r²SCAN gives orthorhombic strontium zirconium selenide in Pnma a magnetic moment of 0.00 μB/atom.
r2SCAN+rVV10 predicts that trigonal Nb$_{3}$TeI$_{7}$ in P3m1 has a magnetic moment of 0.00 μB/atom.
r²SCAN predicts that orthorhombic La$_{3}$Pd$_{4}$Zn$_{7}$ in Immm has a magnetic moment of 0.00 μB/atom.
HSE gives monoclinic Nd$_{3}$GaTe$_{2}$ in C2/m (remark: 4f moments left out) a magnetic moment of 0.00 μB/atom.
revTPSS gives rhombohedral Sc$_{4}$CoNi$_{2}$ in R$\bar{3}$m a magnetic moment of 0.00 μB/atom.
HSE gives orthorhombic strontium azide in Fddd a magnetic moment of 0.00 μB/atom.
r²SCAN predicts that monoclinic LiTi$_{2}$S$_{4}$ in C2/m has a magnetic moment of 0.00 μB/atom.
r2SCAN+rVV10 predicts that orthorhombic CdAlBiTe in Pmn2$_{1}$ has a magnetic moment of 0.00 μB/atom.
r2SCAN0 gives tetragonal sodium hexafluorostannate in P4$_{2}$/mnm a magnetic moment of 0.00 μB/atom.
r²SCAN predicts that orthorhombic Sr$_{3}$Ni$_{4}$As$_{4}$ in Immm has a magnetic moment of 0.00 μB/atom.
r²SCAN predicts that cubic TiNi$_{2}$ in Fd$\bar{3}$m (remark: the magnetic order is undecided) has a magnetic moment of 0.04 μB/atom.
As measured, LaMnSi2 (Cmcm) has a net moment of 0.45 μB/atom (extrapolated to infinite field, at 4.2 K, by magnetic measurements, on a polycrystal). r²SCAN gives LaMnSi2 in Cmcm a magnetic moment of 0.00 μB/atom.
r2SCAN+rVV10 predicts that hexagonal Rb$_{3}$Se$_{2}$S in P$\bar{6}$2m has a magnetic moment of 0.00 μB/atom.
r2SCAN+rVV10 gives orthorhombic MgGa$_{2}$SiN$_{4}$ in Pmn2$_{1}$ a magnetic moment of 0.00 μB/atom.
r²SCAN predicts that monoclinic Ag$_{2}$NiF$_{6}$ in P2$_{1}$/c has a magnetic moment of 0.00 μB/atom.
r²SCAN predicts that rhombohedral TiTaN$_{2}$ in R$\bar{3}$m has a magnetic moment of 0.00 μB/atom.